{"compound": "LiMgGaF6", "space_group": "P42nm", "method": "r²SCAN0", "mean atomic volume [A^3/atom]": 10}
{"compound": "Ga4SnSb2Te", "space_group": "I-42m", "method": "r2SCAN", "mean atomic volume [A^3/atom]": 29}
{"compound": "Hf4C3", "space_group": "C2/c", "method": "r2SCAN", "mean atomic volume [A^3/atom]": 14}
{"compound": "cadmium pyroborate (Cd2B2O5)", "space_group": "P-1", "method": "HSE06", "mean atomic volume [A^3/atom]": 12, "experimental value": "volume = 11.68 Å³/atom (293 K, diffraction)"}